Computed values

SnBr2 (space group P-3m1) / HSE06 / calculated smallest direct gap: 2.803 eV [measured: SnBr2 (Pnma): band gap = 3.4 eV (powder, 300 K, diffuse reflectance)]
TlHgRbCl6 (space group P312, No. 149), using the CsHgTlCl6 cell parameters / HSE12s / calculated smallest direct gap: 3.492 eV
ZnCd2Mg3S6 (space group P3m1, No. 156) / M06-SX / calculated smallest direct gap: 2.982 eV
Zn3S2Se (space group P63mc, No. 186), external pressure of 2 GPa / B3PW91 / calculated smallest direct gap: 3.202 eV / median energy of the optical transitions: 7.629 eV